Calculated properties

ZrNbCN (P4/mmm, #123), ordered P4/mmm structure with 67% unlike-atom pairs by PET-OMAD-S (machine-learned potential) -> cell volume per atom 11.5 Å3/atom
Si₃Ge₂Sn (P3m1, #156), -2% [1-100] uniaxial strain by DFT-PBEsol -> calculated energy gap 0.00 eV
NbTi₃Ge₄ (niobium titanium germanide) (Pmmm, #47) by DFT-PBEsol -> cell volume per atom 15.8 Å3/atom
SnTiSe₄ (tin titanium selenide), sheet by DFT-PBEsol -> vacuum work function 5.75 eV
ordered Ge₀.₇₅Sn₀.₂₅ (P-3m1, #164), +1.6% biaxial strain in (0001), no Poisson relaxation by PBE0 (remark: doubtful: the step to a band edge, which was taken from another method's bands, may not hold here) -> calculated energy gap 0.55 eV
WTiSi2 (Pmc21) by PET-OMat-S (machine-learned potential) -> cell volume per atom 14.5 Å3/atom
ordered Sc₀.₃₇₅Ga₀.₁₂₅Al₀.₅N (R-3m, #166) by DFT-PBE -> cell volume per atom 9.8 Å3/atom
ReMoO₆ (rhenium molybdenum oxide) (P4mm, #99) by PET-OMAD-S (machine-learned potential) -> elastic stiffness coefficient c44 67.31 GPa, Poisson's ratio (Voigt–Reuss–Hill average) 0.288, vL (polycrystal) 7.941 km/s, polycrystalline transverse sound velocity 4.332 km/s, Debye temperature ΘD from the average sound velocity 605.7 K
Lu₂Co₃Si₅ (lutetium cobalt silicide) (C2/c, #15) by DFT-PBE -> largest local magnetic moment (spin contribution) 0.290 μ_B
ordered PbS₀.₅Se₀.₅ (Pmn2₁, #31) by r2SCAN0 -> calculated minimum direct band gap 1.673 eV; vs measured: PbS0.5Se0.5 (alloy, Fm-3m): band gap 0.33 eV (300 K)
CoPdNi intermetallic (P3m1, #156) by DFT (LDA) -> N(E) within ~0.2 eV of EF 1.226 states/eV per atom, Fermi-surface average of vF 3.024 10⁵ m/s, spin polarisation near the Fermi level -69.89 %, largest local magnetic moment (spin contribution) 1.780 μ_B
SnSi₂ (tin silicide) (I-4m2, #119) by HSE06@PBE -> calculated minimum direct band gap 0.780 eV